We ran r2SCAN+rVV10 on the neutral V_{S} defect in wurtzite-stannite Cu2CdGeS4 (under sulfur-rich conditions) and found that its E_form is 2.17 eV.
When the (001) surface of monoclinic ordered Bi2Te0.5S2.5 (space group C2/m, No. 12) is calculated with r2SCAN+rVV10, the VBM depth below vacuum is 5.87 eV.
When Ca2Ag3In5 (space group Cmc21) is calculated with r²SCAN, the formation energy is -0.35 eV/atom.
We ran r²SCAN on the (010) surface of monoclinic BaNi3As2 (space group C2/m, No. 12) (spin polarisation off) and found that its E_vac − E_F is 3.18 eV.
When Ni7RhO16 (space group P-3m1) is calculated with r2SCAN+U+rVV10, the volume per atom is 9.8 Å^3/atom.
When orthorhombic ErNiGeSi2 (space group Cmmm, No. 65) is calculated with r²SCAN (remark: 4f moments left out), the magnetic moment per atom is 0.00 μB per atom.
When orthorhombic Sc4Ni2In5 (space group Pbam, No. 55) is calculated with r²SCAN, the formation energy is -0.48 eV/atom.
When monoclinic AgCdInPo3 (space group Cm, No. 8) is calculated with r2SCAN+rVV10, the volume per atom is 37.0 Å^3/atom.
We ran r²SCAN on orthorhombic YCoGe (space group Pnma, No. 62) and found that its elongation ratio of the Wulff shape is 1.27, its ECS flatness is 1.061, its weighted surface energy of the Wulff shape is 1.31 J/m2, its formation energy of a 5 nm nanoparticle is -0.441 eV/atom and its Wulff crystal sphericity is 0.92.
We ran r2SCAN+rVV10 on orthorhombic Ga2V3O8 (space group Cmce, No. 64) and found that its max. atomic moment is 1.23 μ_B, its magnetization is 0.00 T and its energy change from FM to the most stable non-FM ordering is -32 meV per magnetic atom.
When CuAu-ordered InGaSb2 (space group P-4m2) is calculated with HSE06, the computed direct gap E_g^dir is 0.40 eV. Experimentally, Ga0.5In0.5Sb (alloy, F-43m) has a band gap of 0.43 eV.
When monoclinic Ag2HgGeTe2S2 (space group C2, No. 5) is calculated with HSE06, the computed direct gap E_g^dir is 0.86 eV.
When triclinic Ba7SnW8N24 (space group P1, No. 1) is calculated with HSE06, the volume per atom is 16.9 Å^3/atom.
We ran a hydrogen-like model (on r2SCAN's band mass) on the Cl_{S} defect in tetragonal In2S3 (remark: a hydrogen-like estimate) and found that its depth of the defect donor level from the conduction band edge (HSE06 hybrid functional) is 0.02 eV and its HSE06 trap depth of the deepest defect level, relative to the nearest band edge is 0.02 eV.
We ran r2SCAN+rVV10 on orthorhombic NbPdTe5 (space group Cmcm, No. 63) and found that its magnetic moment per atom is 0.00 μB per atom.
When stannite-type CuZn2GaSe4 is calculated with HSE06+D3, the formation energy is -0.71 eV/atom.
We ran r2SCAN+rVV10 on monoclinic Ag8NiSn3Te4S8 (space group Cm, No. 8) and found that its modulus of elasticity in shear is 11 GPa and its Young's modulus is 31 GPa.
When triclinic Lu17Al6CrO36 (space group P1, No. 1) is calculated with r²SCAN (remark: the magnetic order is undecided), the magnetic moment per atom is 0.05 μB per atom.
We ran a hybrid's calculation of manganese's light (HSE06 ΔSCF on r2SCAN+U's structure, scaled to measurement) on 8H-ZnS (space group P63mc, No. 186) and found that its luminescence energy of divalent manganese is 2.1 eV.
When L12 Pd3Pb is calculated with r²SCAN, the crystallographic density D_x is 12.96 g/cm3, the formation energy with respect to competing phases is -64 meV per atom, the crystal binding energy relative to isolated atoms is 4.10 eV/atom and the density of states at the Fermi energy is 0.17 per eV per atom. In experiments on Pd3Pb (Pm-3m), the density is 13.32 g/cm³ (synthetic).
We ran r²SCAN on monoclinic ZrNbO4F (space group Cc, No. 9) and found that its crystallographic density D_x is 4.92 g/cm3, its formation energy with respect to competing phases is 99 meV per atom and its crystal binding energy relative to isolated atoms is 6.74 eV/atom.
We ran r2SCAN, without spin-orbit coupling, over all directions on BaMg2O3 (space group Immm) and found that its m_e* is 0.57 m0.
We ran r2SCAN+rVV10 on orthorhombic Tl2Cu2SnTe4 (space group Fmm2, No. 42) and found that its bulk modulus K is 33 GPa.
When triclinic Sr7CuRu8F48 (space group P1, No. 1) is calculated with r²SCAN, the bulk modulus K is 36 GPa.
When tetragonal RuZn4 (space group I4/m, No. 87) is calculated with r²SCAN, the bulk modulus K is 136 GPa.
When cubic Y2ZnS4 (space group Fd-3m, No. 227) is calculated with r²SCAN, the volume per atom is 23.6 Å^3/atom.
We ran r2SCAN+rVV10 on Bi14Te13Se8 (space group R-3) and found that its bulk modulus K is 30 GPa.
We ran r2SCAN+rVV10 on trigonal Hg2MnBr6 (space group P-31m, No. 162) and found that its crystallographic density D_x is 6.06 g/cm3, its formation energy with respect to competing phases is 19 meV per atom and its crystal binding energy relative to isolated atoms is 2.29 eV/atom.
We ran r²SCAN on ZnSiAsP (space group I212121) and found that its ε_∞ (r2SCAN) is 10.18.
When the (101) surface of monoclinic La5Si3 (space group C2/m, No. 12) is calculated with r²SCAN, the E_vac − E_F is 3.06 eV.
When the (11-20) surface of rhombohedral PdAl (space group R-3, No. 148) is calculated with r2SCAN+rVV10, the surface energy per unit area is 1.79 J/m2.
We ran the study of doping limits (r2SCAN, against HSE06's band edges) on Mg2ZnS3 (space group Cc) and found that its n-type doping limit (E_CBM − E_F) is 0.11 eV, its p-type pinning level E_pin − E_VBM is 0.29 eV and its larger of the doping-limit offsets E_C − E_lim(n) and E_lim(p) − E_V is 0.29 eV.